Simulation summary

We ran PET-MAD-S 1.6 (machine-learned potential) on Si3Ge5 in Pm (-1% biaxial strain in the (010) plane) and found that its volume is 21.5 Å³ per atom. We ran GGA-PBE on a two-dimensional crystal of Nb₂Se₂STe (in-plane uniaxial ε = +2%, ⊥ shortest lattice translation) (remark: doubtful) and found that its work function is 5.21 eV. When LaPd₅ in No. 191 (under biaxial strain of -1.5% in the (0001) plane) is calculated with GGA-PBE, the density of states within about 0.2 eV of the Fermi level is 0.793 states/eV per atom, the energy relative to the unstrained cell is 5.946 meV/atom and the mean in-plane stress, positive in tension is -3.641 GPa. Experimentally, unstrained KZnF3 (Pm-3m) has an electronic permittivity of 2.17 (single crystal, infrared reflectivity at room temperature) and a refractive index of 1.53 (at 589 nm). We ran GGA-PBEsol on perovskite potassium zinc fluoride in No. 221 (-1% uniaxial strain parallel to [001]) and found that its lowest optical phonon at the zone centre (negative if imaginary) is 121.2 cm⁻¹, its mean electronic relative permittivity is 2.405, its long-wavelength refractive index (mean over directions) is 1.551 and its birefringence (extraordinary less ordinary index) is -0.001. Experimentally, Ni4B3 (C2/c) has a volume of 8.52 Å³/atom (diffraction). When Ni4B3 in C2/c is calculated with GGA-PBEsol, the volume is 8.3 Å³ per atom. Measurements on LaTiO3 (Pm-3m) find a volume of 12.05 Å³/atom (diffraction). When lanthanum titanium trioxide in No. 156 is calculated with GGA-PBEsol, the volume is 12.8 Å³ per atom. We ran GGA-PBEsol on Ti3AlN in Pm-3m (+1.5% biaxial strain in the (001) plane, other dimensions held) and found that its energy relative to the unstrained cell is 5.974 meV/atom and its mean in-plane stress, positive in tension is 5.145 GPa. We ran r²SCAN on manganite (HMnO₂) ([100], [010] shear strain component = +0.75%) and found that its net moment is 0.00 μB per atom. Experimentally, SiO2 (quartz, P3121) has a formation enthalpy of -914.4 kJ/mol (298 K). When silica in No. 181 is calculated with r²SCAN, the energy of formation is -3.01 eV per atom. When InGa5P6 in Cm is calculated with GGA-PBE, the mean electron mass is 0.09 electron masses. When LAO in No. 74 is calculated with GGA-PBEsol, the energy relative to the Pm-3m structure is -5.38 meV/atom. When Pt₄Ni₄GeSi₇ in No. 6 (under biaxial strain of -2.4% in the (001) plane) is calculated with GGA-PBE, the density of states within about 0.4 eV of the Fermi level is 0.315 states/eV per atom, the energy relative to the unstrained cell is 16.24 meV/atom and the mean in-plane stress, positive in tension is -7.849 GPa.